Hf5ZrN6 (space group Cm), neutral N vacancy (site 4 of 6), 36-atom cell
functional: r2SCAN+D3(BJ)
mean density of states in a window of roughly ±0.4 eV centred on E_F: 0.252 states/eV per atom

SnI2 (space group C2/m), sheet, 2 layers
functional: rVV10
E_vac − E_CBM: 4.11 eV

YBiV2O8 (space group I-4m2)
functional: MS1
calculated energy band gap: 3.05 eV
measured: Bi0.5Y0.5VO4 (alloy, I41/amd): band gap = 2.7 eV (diffuse reflectance onset)

Hf₄Ti₂PdSb (space group No. 6)
functional: PBEsol
cell volume per atom: 18.8 A^3/atom

(101)-oriented Hf₂Ti₄In₂C surface (space group No. 139), 14.7 Å slab
functional: r2SCAN
mean density of states in a window of roughly ±0.2 eV centred on E_F: 0.989 states/eV per atom

LiLa₃Ti₄O₁₂ (space group No. 8), neutral V(O) defect (site 8 of 8), 40-atom simulation cell
functional: HISS
mean density of states in a window of roughly ±0.4 eV centred on E_F: 0.219 states/eV per atom

(010)-oriented MgCdZnTe₃ surface (space group No. 8), 8.9 Å slab
functional: HSE06
ionisation energy: 5.98 eV

FeAl₅ (space group No. 140), Hg(Al) defect (2-fold site), on 1 of 40 sublattice sites
functional: vdW-DF2
mean density of states in a window of roughly ±0.4 eV centred on E_F: 0.593 states/eV per atom